DFT results

| compound | space group | system | method | remark | result | measured |
|---|---|---|---|---|---|---|
| PbSb2O6 | P-31m | - | DFT-PBE | - | a 5.382 angstrom; lattice parameter c 5.471 angstrom; mass per unit volume 6.614 g/cm³; average nearest-neighbor distance 2.089 angstrom; smallest interatomic separation 2.025 angstrom | a = 5.3, c = 5.37 Å (PbSb2O6 type) |
| Zr2CN | R-3m | - | DFT-PBEsol | - | a 3.264 angstrom; lattice parameter c 15.99 angstrom | - |
| Ge2BiSbTe5 | R3m | point defect As_Te (site 4 of 5), 20% As substitution | rev-vdW-DF2 | - | a 4.159 angstrom; lattice parameter c 53.04 angstrom; doped-site bond distance d_avg, averaged over the 3 nearest neighbours 2.783 angstrom; change in cell volume per atom -5.921 % | - |
| KCdSb | P4/nmm | point defect Te_Sb, 1 out of 8 | DFT (r2SCAN) | - | a 4.931 angstrom; lattice parameter c 8.089 angstrom; doped-site bond distance d_avg, averaged over the 4 nearest neighbours 3.143 angstrom; change in cell volume per atom 1.936 % | - |
| Pd2Te2SeS | Pm | point defect I_Se, 1 out of 4 | DFT-PBE | - | a 5.086 angstrom; cell length b 3.927 angstrom; lattice parameter c 6.793 angstrom; doped-site bond distance d_avg, averaged over the 3 nearest neighbours 2.787 angstrom; change in cell volume per atom 3.368 % | - |
| ordered W0.875Mo0.125 | P-4m2 | - | DFT (r2SCAN) | - | a 5.063 angstrom; lattice parameter c 5.044 angstrom | - |
| ordered Sn0.5Ge0.5Se | Pmc2_1 | point defect Sb_Sn, 12.5% Sb-doped, at a (001) biaxial strain of -0.5% (ordered structure's axes) | rev-vdW-DF2 | - | a 4.012 angstrom; cell length b 4.423 angstrom; lattice parameter c 11.34 angstrom; doped-site bond distance d_avg, averaged over the 3 nearest neighbours 2.737 angstrom; change in cell volume per atom -0.220 % | - |
| Cd3GeS4 | R3m | - | DFT-PBEsol | - | a 7.607 angstrom; lattice parameter c 9.403 angstrom | - |
| PbSi2Ge3 | Imm2 | - | DFT-PBEsol | - | a 4.069 angstrom; cell length b 12.25 angstrom; lattice parameter c 5.824 angstrom; mass per unit volume 5.507 g/cm³; average nearest-neighbor distance 2.448 angstrom; smallest interatomic separation 2.402 angstrom | - |
| ordered Ga0.5Al0.5N | R-3m | - | DFT-PBE | - | a 2.951 angstrom; lattice parameter c 14.46 angstrom; mass per unit volume 5.696 g/cm³; average nearest-neighbor distance 2.071 angstrom; mean bond length at the Ga site for 6-fold coordination 2.120 angstrom | - |
| R8 germanium | R-3 | - | DFT-PBE | - | a 10.01 angstrom; lattice parameter c 5.977 angstrom | - |
| rhombohedral antimony | R-3m | - | DFT (r2SCAN) | - | a 4.344 angstrom; lattice parameter c 11.55 angstrom | a = 4.308, c = 11.274 Å (α, 298 K, average of several determinations, X-ray diffraction) |
| LiFeF4 | Cmmm | - | DFT-PBE | not the ground state | a 6.468 angstrom; cell length b 6.888 angstrom; lattice parameter c 3.078 angstrom; mass per unit volume 3.361 g/cm³; average nearest-neighbor distance 1.961 angstrom; smallest interatomic separation 1.897 angstrom | - |
| Cd2ZnSTe2 | Cm | - | DFT-PBE | - | a 14.54 angstrom; cell length b 4.414 angstrom; lattice parameter c 6.240 angstrom; mass per unit volume 5.278 g/cm³; average nearest-neighbor distance 2.547 angstrom; interaxial angle β in the conventional cell 114.9 deg | - |
| GeBiSbSe4 | R3m | - | rev-vdW-DF2 | - | a 4.065 angstrom; lattice parameter c 38.99 angstrom; mass per unit volume 6.421 g/cm³; average nearest-neighbor distance 2.824 angstrom; mean interlayer d-spacing 12.99 angstrom | - |
| ε-indium monoselenide | - | - | PBE+D3(BJ) | - | a 4.024 angstrom; lattice parameter c 16.56 angstrom | a = 4.005, c = 16.64 Å (X-ray diffraction) |
| NbSn2S6 | P-3m1 | point defect In_Sn, 25% In substitution | PBE+D3(BJ) | - | a 3.547 angstrom; lattice parameter c 17.29 angstrom; doped-site bond distance d_avg, averaged over the 6 nearest neighbours 2.589 angstrom; change in cell volume per atom -0.551 % | - |
| NbIrSi | Pnma | - | DFT-PBEsol | - | a 6.391 angstrom; cell length b 3.781 angstrom; lattice parameter c 7.265 angstrom; mass per unit volume 11.85 g/cm³; average nearest-neighbor distance 2.485 angstrom; smallest interatomic separation 2.395 angstrom | a = 6.413, b = 3.795, c = 7.277 Å (diffraction, on the paper's own axes) |
| BiTiO3 | P4mm | - | DFT-PBEsol | - | a 3.949 angstrom; lattice parameter c 4.016 angstrom; mass per unit volume 8.083 g/cm³; average nearest-neighbor distance 2.011 angstrom; mean bond length at the Ti site for 5-fold coordination 1.967 angstrom | - |
| CdHgZnS3 | P3m1 | - | DFT-PBE | - | a 4.088 angstrom; lattice parameter c 10.09 angstrom | - |
| Cr2AlB2 | Cmmm | point defect Zn_Al, 1 out of 5 | DFT-PBEsol | - | a 2.905 angstrom; cell length b 10.97 angstrom; lattice parameter c 2.904 angstrom; doped-site bond distance d_avg, averaged over the 2 nearest neighbours 2.261 angstrom; change in cell volume per atom 0.145 % | - |
| SrAgSeF | P4/nmm | - | DFT-PBE | - | a 4.202 angstrom; lattice parameter c 9.366 angstrom | a = 4.165 Å |
| HfZr2TiN4 | P2/m | point defect Cl_N (next to 2 Hf, 1 Ti and 3 Zr), 1 out of 16 | DFT-PBEsol | - | a 5.501 angstrom; cell length b 3.191 angstrom; lattice parameter c 5.524 angstrom; doped-site bond distance d_avg, averaged over the 6 nearest neighbours 2.463 angstrom; change in cell volume per atom 3.083 % | - |
| 1T-titanium diselenide | P-3m1 | - | PBE+D3(BJ) | - | a 3.482 angstrom; lattice parameter c 5.846 angstrom; mass per unit volume 5.569 g/cm³; average nearest-neighbor distance 2.541 angstrom; mean interlayer d-spacing 5.846 angstrom | a = 3.541, c = 5.986 Å (CdI2 type), density 5.26 g/cm³ (hexagonal) |